Calculated properties

Calculations on AuInSn (Pmn2_1, no. 31) with MACE-MPA-0 (machine-learned potential) yield a Hill-averaged shear modulus GH of 8.65 GPa, a Hill Young's modulus EH of 24.51 GPa, a Poisson's ratio (Voigt–Reuss–Hill average) of 0.417, a polycrystalline longitudinal sound velocity of 2.548 km s⁻¹, a speed of sound (shear waves, polycrystal) of 0.960 km s⁻¹ and a Debye temperature derived from elastic moduli of 110.3 K.
Calculations on Ge6SiO8 (F-43m, no. 216) with PBEsol yield a median of the energy distribution of optical transitions of 5.966 eV, a Poisson's ratio (Voigt–Reuss–Hill average) of 0.264, a polycrystalline longitudinal sound velocity of 4.160 km s⁻¹, a speed of sound (shear waves, polycrystal) of 2.356 km s⁻¹ and a Debye temperature derived from elastic moduli of 310.6 K.
With PBEsol, we obtain for Mg2CdZn3Se6 (P3m1) a K0 of 55 GPa.
With r²SCAN, we obtain for YZnNiGe2 (I-4m2, no. 119) a ρλ along the c-axis of 24.07 10⁻¹⁶ Ω m².
Calculations on Rh2GaB2 (I4/mmm, no. 139) with vdW-DF-C09 yield a N(E) within ~0.2 eV of EF of 0.327 states/eV per atom.
Calculations on RbO2Cl (Cmcm, no. 63) with r²SCAN yield a ρ of 3.169 g/cm³, a mean nearest-neighbour (NN) spacing of 1.917 Å, a unit-cell parameter a of 6.351 Å, a b of 6.461 Å, a c-axis lattice parameter of 7.811 Å and a ⟨d⟩ from the Rb site to its 8 NNs of 3.043 Å.
With PBEsol, we obtain for TaCu2Al (Fm-3m, no. 225) an isotropically averaged Drude plasma energy of 4.376 eV, a ρ0λ averaged over transport directions of 13.23 10⁻¹⁶ Ω m², a Poisson's ratio (Voigt–Reuss–Hill average) of 0.376, a polycrystalline longitudinal sound velocity of 4.848 km s⁻¹, a speed of sound (shear waves, polycrystal) of 2.159 km s⁻¹ and a Debye temperature derived from elastic moduli of 302.7 K.
With PET-OMat-S (machine-learned potential), we obtain for stannite Cu2HgGeS4 an average volume per atom of 20.4 Å3/atom. In experiments on it, the volume is 19.84 Å³/atom (diffraction).